{"compound": "Ca2Pt3AuGe4", "space_group": "P-4m2", "system": "neutral B interstitial, 30-atom cell", "method": "PBEsol", "N(E) within ~0.4 eV of E_F [states/eV per atom]": 0.422}
{"compound": "CdMgO₄Zn₂", "space_group": "I4̄m2, No. 119", "method": "r2SCAN", "calculated largest spacing between adjacent energy levels near the Fermi level [eV]": 0.948, "calculated occupied-unoccupied gap [eV]": 0.948}
{"compound": "Mg4IrCu3", "space_group": "P4/mmm", "system": "neutral Mg vacancy, 32-atom cell, from the pure elements", "method": "PBEsol", "defect formation enthalpy ΔH_f [eV]": 1.78}
{"compound": "ordered WSe₀.₅Te₁.₅", "space_group": "P3̄m1, No. 164", "system": "neutral W-on-Te antisite (W_Te) (site 1 of 3), 48 atoms per supercell, pure elements as reference", "method": "SevenNet-l3i5 (machine-learned potential)", "remark": "doubtful: it includes the strain energy of another functional's geometry", "defect formation enthalpy ΔH_f [eV]": 3.99}
{"compound": "Ga₃Mn₂", "space_group": "P4/m, No. 83", "system": "Sn substitutional on Ga (Sn_Ga) (next to 8 Ga and 4 Mn), 1 in every 18 substituted", "method": "r2SCAN+rVV10", "energy of substitution [eV]": 1.21}
{"compound": "H₄PdRb₂(100) slab", "space_group": "P4₂/mnm, No. 136", "system": "11.6 Å slab", "method": "r2SCAN", "IP [eV]": 4.51}
{"compound": "tolbachite (Cl₂Cu)", "space_group": "C2/m, No. 12", "system": "two-dimensional (2D) nanosheet, 2 monolayers", "method": "LDA", "calculated bandgap [eV]": 0.00}
{"compound": "Ca8As5S", "space_group": "I-4", "system": "neutral As vacancy (site 1 of 2), 28-atom cell, from the pure elements", "method": "r2SCAN", "defect formation enthalpy ΔH_f [eV]": 1.56}
{"compound": "Ga₂In₃PSb₄", "space_group": "R3m, No. 160", "method": "HSEsol", "calculated bandgap [eV]": 0.00}
{"compound": "monoclinic O₃W", "space_group": "P2₁/c, No. 14", "system": "Zr substitutional on W (Zr_W) (site 2 of 2), 1 in every 8 substituted", "method": "LDA", "remark": "doubtful: it includes the strain energy of another functional's geometry", "energy of substitution [eV]": 1.21}
{"compound": "Ag₂Au₇In₂", "space_group": "C2/m, No. 12", "system": "neutral Ag-on-Au antisite (Ag_Au) (10-fold site), 33 atoms per supercell, pure elements as reference", "method": "PET-OMat-S (machine-learned potential)", "defect formation enthalpy ΔH_f [eV]": 0.23}
{"compound": "HgB2SnO6", "space_group": "R-3", "system": "neutral O vacancy, 40-atom cell, from the pure elements", "method": "LDA", "remark": "doubtful: it includes the strain energy of another functional's geometry", "defect formation enthalpy ΔH_f [eV]": 5.19}
{"compound": "B-type Sc2O3", "space_group": "C2/m", "system": "V substituting for Sc (site 3 of 3), 1 in 12", "method": "PBEsol", "energy of substitution [eV]": 3.54}
{"compound": "CuSbTi(001) slab", "space_group": "I4/mmm, No. 139", "system": "13.4 Å slab", "method": "r2SCAN+SOC", "work function [eV]": 3.68}
{"compound": "Cd₂Ge₂Sr(100) slab", "space_group": "I4/mmm, No. 139", "system": "6.7 Å slab", "method": "PBEsol", "calculated bandgap [eV]": 0.00}
{"compound": "Co₂InNi₂Sb(112̄0) slab", "space_group": "P6̄m2, No. 187", "system": "4.2 Å slab", "method": "PBEsol", "remark": "not the ground state", "N(E) within ~0.2 eV of E_F [states/eV per atom]": 1.445, "spin polarization near the Fermi level [%]": -58.14, "maximum local spin moment [μ_B]": 1.403}
{"compound": "F₂Ti", "space_group": "Fm3̄m, No. 225", "method": "r2SCAN", "net magnetization [μB per atom]": 0.67}
{"compound": "BaIr₄Si₄(001) slab", "space_group": "I4/m, No. 87", "system": "4.1 Å slab", "method": "SevenNet-l3i5 (machine-learned potential)", "specific surface energy [J/m²]": 1.24}
{"compound": "Ba₂FeSe", "space_group": "P2₁/m, No. 11", "method": "r2SCAN", "volume per atom [Å³ per atom]": 36.4}
{"compound": "ordered CaS₀.₈Se₀.₂(100) slab", "space_group": "C2/m, No. 12", "system": "11.6 Å slab", "method": "MS1", "electron affinity (EA) [eV]": 2.50}
{"compound": "ordered Ba₀.₂Sr₀.₈O", "space_group": "C2/m, No. 12", "method": "HSE06", "lattice parameter a [Å]": 12.28, "lattice constant b [Å]": 3.693, "lattice constant c [Å]": 9.081, "density ρ [g/cm^3]": 5.264, "average distance from each atom to its closest neighbor [Å]": 2.549, "β (conventional cell) [deg]": 119.5}
{"compound": "SrCu", "space_group": "Pnma", "system": "neutral Cu vacancy (site 1 of 2), 32-atom cell, Cu-rich", "method": "r2SCAN+SOC", "remark": "doubtful: it includes the strain energy of another functional's geometry", "defect formation enthalpy ΔH_f [eV]": 0.38}
{"compound": "CaCu2S2", "space_group": "P-3m1", "system": "(11-20) surface, 11.5 Å film", "method": "HSE06", "average distance from each atom to its closest neighbor [Å]": 2.421, "film thickness measured between the outermost atomic centers [Å]": 9.937, "minimum atomic pair distance r_min [Å]": 2.258}
{"compound": "AgCa₂Cu₄Ga₃", "space_group": "C222, No. 21", "system": "Al substitutional on Ga (Al_Ga) (5-fold site), 1 in every 9 substituted", "method": "PBEsol", "N(E) within ~0.4 eV of E_F [states/eV per atom]": 0.427}
{"compound": "Cl₆CsMnV(112̄0) slab", "space_group": "P312, No. 149", "system": "9.5 Å slab", "method": "PBEsol", "maximum local spin moment [μ_B]": 4.430}
{"compound": "AlBeGaTe₄", "space_group": "I4̄, No. 82", "system": "neutral Al-on-Ga antisite (Al_Ga), 35-atom host supercell", "method": "r2SCAN0", "calculated largest spacing between adjacent energy levels near the Fermi level [eV]": 2.740, "calculated occupied-unoccupied gap [eV]": 2.740}
{"compound": "CuTe₂Zr₆", "space_group": "P31m, No. 157", "system": "Se substitutional on Te (Se_Te), 1 in every 12 substituted", "method": "r2SCAN+SOC", "N(E) within ~0.4 eV of E_F [states/eV per atom]": 0.610}
{"compound": "Li₅N₄Re", "space_group": "Pmmn, No. 59", "method": "GW (G0W0 from r2SCAN)", "calculated largest spacing between adjacent energy levels near the Fermi level [eV]": 4.667, "calculated occupied-unoccupied gap [eV]": 4.667}
{"compound": "Ru3Ge", "space_group": "P63/mmc", "method": "rev-vdW-DF2", "E_form [eV/atom]": 0.19}
{"compound": "TaRh3", "space_group": "P63/mmc", "method": "PBEsol", "volume per atom [Å³ per atom]": 14.2, "measured": "TaRh3 (Pm-3m): volume = 14.38 Å³/atom (diffraction)"}
{"compound": "B₅GaN₆", "space_group": "P6̄2m, No. 189", "method": "r2SCAN+rVV10", "bulk modulus B_0 [GPa]": 139}
{"compound": "Ba2GaSn6", "space_group": "Fm-3m", "method": "PBEsol", "volume per atom [Å³ per atom]": 29.4}